Computed values

| compound | method | C33 [GPa] | C44 [GPa] | Voigt-Reuss-Hill Poisson ratio ν_VRH | lab value |
|---|---|---|---|---|---|
| 2H-WSe₂ | GFN1-xTB (tight binding) | 77.24 | 17.52 | 0.207 | WSe2 (2H, P63/mmc): C33 = 52.1 GPa (few layers, 300 K, Raman spectroscopy with linear chain analysis), C44 = 18.6 GPa (few layers, 300 K, Raman spectroscopy with linear chain analysis) |